DFT results

Compound & Symmetry & Case & Method & Remark & Result & experimental value \\
\hline
RhTeBr & - & S substituting for Br in a sheet, 1 in 12 & MACE-MPA-0 (machine-learned potential) & - & substitution energy E$_{sub}$ 0.7 eV & - \\
InIrO$_4$ & No. 14 & substitutional N impurity at the O site (N$_\text{O}$) (next to 2 In and 1 Ir), site fraction 1/16 & r²SCAN+rVV10 & - & substitution energy E$_{sub}$ 3.6 eV & - \\
Hg$_2$MgTe$_3$ & No. 9 & (010) surface plane, 20.6 Å slab & HSE06 & - & calculated VBM–CBM gap 1.3 eV & - \\
InNi$_3$N & No. 221 & substitutional P impurity at the N site (P$_\text{N}$), dopant: P, 14.3% & PBEsol & - & electronic density of states near the Fermi level (within about 0.4 eV) 0.467 states/eV per atom & - \\
HfPt3Pd4 & Immm & (010) surface, 6.0 Å film & r2SCAN & - & calculated VBM–CBM gap 0.0 eV & - \\
scheelite-type calcium molybdate & - & substitutional vanadium impurity at the Ca site, site fraction 1/8 & HSE06 & - & substitution energy E$_{sub}$ 3.1 eV & - \\
Sc4GeO8 & C2/m & (100) surface, 10.1 Å film & HSEsol & - & calculated VBM–CBM gap 5.6 eV & - \\
SnAuSb & No. 216 & - & r2SCAN & - & electronic density of states near the Fermi level (within about 0.4 eV) 0.354 states/eV per atom & - \\
Zr$_2$SrBaO$_6$ & No. 121 & (100) surface plane, 5.8 Å slab & rigid-ion Morse (force field) & - & γ$_{surf}$ 1.8 J m-2 & - \\
Zn$_3$Au$_3$Ca & - & film with its surfaces parallel to the (0001) planes, slab thickness of about 10 Å, indexed in the ordered cell, Ca atoms nearest the surface replaced with La & r2SCAN & - & E$_{vac}$ − E$_F$ 3.2 eV & - \\
Au$_2$Mg$_5$Ba & No. 71 & - & PBEsol & - & formation energy per atom -0.4 eV per atom & - \\
MgScAu2 & - & (110) film, about 9 Å thick & HSE06 & - & E$_{vac}$ − E$_F$ 3.7 eV & - \\
NaO2Cl & C2/c & (100) surface, 14.5 Å film & PBEsol & - & γ$_{surf}$ 0.2 J m-2 & - \\
CuNi$_4$Y$_2$P$_3$ & No. 115 & - & SOGGA & - & electronic density of states near the Fermi level (within about 0.4 eV) 0.544 states/eV per atom & - \\
yttrium hexaboride & No. 221 & substitutional Mg impurity at the Y site (Mg$_\text{Y}$), site fraction 1/8 & PBEsol & - & substitution energy E$_{sub}$ 2.9 eV & - \\
SrLi$_2$AsH & No. 63 & neutral Sr-site vacancy (V$_\text{Sr}$), calculated in a cell of 40 atoms & PBEsol & doubtful & cell spin magnetic moment 0.221 μ_B; largest on-site spin moment 0.053 μ_B & - \\
ScHfN2 & P63/mmc & C substituting for N, 1 in 16 & PBEsol & - & substitution energy E$_{sub}$ 2.3 eV & - \\
Al$_7$P$_4$Sb$_3$ & No. 146 & substitutional S impurity at the Sb site (S$_\text{Sb}$), site fraction 1/12 & r2SCAN & - & calculated largest spacing between adjacent energy levels near the Fermi level 1.488 eV; calculated gap between the highest occupied and lowest unoccupied levels 0.000 eV & - \\
Pd$_4$SrSi$_4$ & - & film with its surfaces parallel to the (100) planes, slab thickness of about 8 Å, indexed in the ordered cell, Pd atoms nearest the surface replaced with Ni & r2SCAN & - & calculated VBM–CBM gap 0.0 eV & - \\
PtScMg & No. 62 & (001) surface plane, 16.5 Å slab & HISS & - & E$_{vac}$ − E$_F$ 3.3 eV & - \\
GaSb & - & (100) film, about 14 Å thick & HSE06 & - & electronic density of states near the Fermi level (within about 0.2 eV) 0.326 states/eV per atom & - \\
CoRuBaO$_5$ & No. 15 & (010) surface plane, 9.3 Å slab & WC & doubtful & total magnetic moment per atom 0.2 Bohr magnetons per atom & - \\
GaIn$_2$P$_2$Sb & No. 119 & substitutional Cd impurity at the In site (Cd$_\text{In}$), site fraction 1/10 & MACE-MPA-0 (machine-learned potential) & - & substitution energy E$_{sub}$ 0.0 eV & - \\
In$_{12}$Au$_{11}$CuCo$_6$ & No. 157 & - & r2SCAN & - & electronic density of states near the Fermi level (within about 0.4 eV) 0.427 states/eV per atom; electron spin polarization in an energy window around E$_F$ -39.29 %; largest on-site spin moment 1.827 μ_B & - \\
La3Sb & Pm-3m & (311) surface, 8.9 Å film & PBEsol & - & γ$_{surf}$ 1.0 J m-2 & - \\
HfGeSiN$_4$ & No. 24 & substitutional Al impurity at the Si site (Al$_\text{Si}$), site fraction 1/4 & optB86b-vdW & doubtful: it includes the strain energy of another functional's geometry & substitution energy E$_{sub}$ 1.4 eV & - \\
AlB$_3$N$_2$P$_2$ & No. 8 & atomically thin sheet, 1L & HSE06+D3 & doubtful & electron affinity 3.3 eV & - \\
GaIn$_2$Te$_2$Se & No. 107 & (100) surface plane, 8.4 Å slab & LDA & doubtful: it includes the strain energy of another functional's geometry & γ$_{surf}$ 0.4 J m-2 & - \\
GaInAg$_2$Te$_4$ & No. 121 & - & WC & - & calculated VBM–CBM gap 0.0 eV & AgGa0.5In0.5Te2 (alloy, I-42d): band gap = 1.14 eV (film, optical absorption) \\
TaZrTiSe$_6$ & No. 146 & - & r²SCAN+D3(BJ) & - & electronic density of states near the Fermi level (within about 0.2 eV) 0.416 states/eV per atom & - \\
Hf2MnCo3 & P63/mmc & Sc substituting for Hf, 1 in 12 & r2SCAN & not the ground state & electronic density of states near the Fermi level (within about 0.4 eV) 0.873 states/eV per atom; electron spin polarization in an energy window around E$_F$ -28.16 %; largest on-site spin moment 2.934 μ_B & - \\
NiVGe & No. 11 & (010) surface plane, 10.1 Å slab & r2SCAN & - & E$_{vac}$ − E$_F$ 4.6 eV & - \\